zinc selenide, +1.5% (001) biaxial strain; DFT (PBEsol); V/N: 22.6 Å3/atom; vs measured: unstrained ZnSe (F-43m): volume 22.55 Å³/atom (diffraction)
rock salt hafnium nitride; SevenNet-l3i5 (machine-learned potential); V/N: 11.7 Å3/atom; vs measured: volume 11.53 Å³/atom (diffraction)
B3 zinc oxide, +3% (111) biaxial strain; PBE+D4+U; V/N: 11.3 Å3/atom; vs measured: unstrained ZnO (P63mc): volume 11.90 Å³/atom (293 K, diffraction)
zircon-type lutetium orthovanadate, under 9 GPa pressure; DFT-LDA; V/N: 11.6 Å3/atom; vs measured: LuVO4 (I41/amd) at ambient pressure: volume 12.80 Å³/atom (298 K, diffraction)
β-lithium aluminide, uniaxially strained by +1% along [110]; PBE+D3(BJ); V/N: 15.3 Å3/atom
Bi2LuO4Br (space group P4/mmm, no. 123); DFT (PBE); V/N: 18.0 Å3/atom; vs measured: volume 16.82 Å³/atom (diffraction)
anatase (titanium dioxide), +2% (001) biaxial strain; DFT (r2SCAN); V/N: 11.6 Å3/atom; vs measured: unstrained TiO2 (I41/amd): volume 11.37 Å³/atom (298 K, diffraction)
LaCa3 (space group Pm-3m, no. 221); r2SCAN+D4; V/N: 42.3 Å3/atom
Al2PSb (space group P-4m2); DFT (PBEsol); V/N: 24.6 Å3/atom
tetragonal germanium dioxide, +1% (001) biaxial strain; rigid-ion Morse (force field); V/N: 9.5 Å3/atom; vs measured: unstrained GeO2 (P42/mnm): volume 9.23 Å³/atom (diffraction)
AlBP2 (space group P3m1, no. 156); PET-OMat-S (machine-learned potential); V/N: 16.1 Å3/atom
beta′-AlNi2Ti; MACE-MPA-0 (machine-learned potential); V/N: 12.7 Å3/atom